## 2H-WSSe (P6$_{3}$mc), freestanding sheet, layer count 4
revTPSS results
remark: doubtful: the smearing may have much effect on the result
ionization energy: 3.40 eV

## Al$_{5}$InP$_{3}$As$_{3}$ (Cm), (0 1 0) surface, thickness t = 17.9 Å
GGA-PBEsol results
ionization energy: 5.31 eV

## GaAlO$_{3}$ (R3m), (11-20) surface, thickness t = 6.2 Å
GGA-PBEsol results
ionization energy: 6.84 eV

## rock-salt BaS (Fm-3m), (001) surface, 16.1 Å film
HSE06@PBE results
ionization energy: 4.91 eV
measured: BaS (cubic, Fm-3m): ionisation energy 4.9 eV (298 K, photoelectric threshold)

## orthorhombic germanium monoselenide, freestanding sheet, layer count 4
HSE06@PBE results
ionization energy: 4.82 eV
measured: GeSe (orthorhombic (GeS-type, Pnma)): ionisation energy 5.47 eV (photoemission)

## Na$_{2}$Be$_{2}$O$_{3}$ (P2$_{1}$/c), (0 0 1) surface, thickness t = 12.3 Å
HSE06@PBE results
ionization energy: 5.96 eV

## zinc-blende SiGe (F-43m), (1 1 0) surface, 5.9 Å thick hydrogen-passivated film
HSE06@PBE results
ionization energy: 5.05 eV

## GaTe, sheet
r2SCAN+rVV10 results
ionization energy: 5.55 eV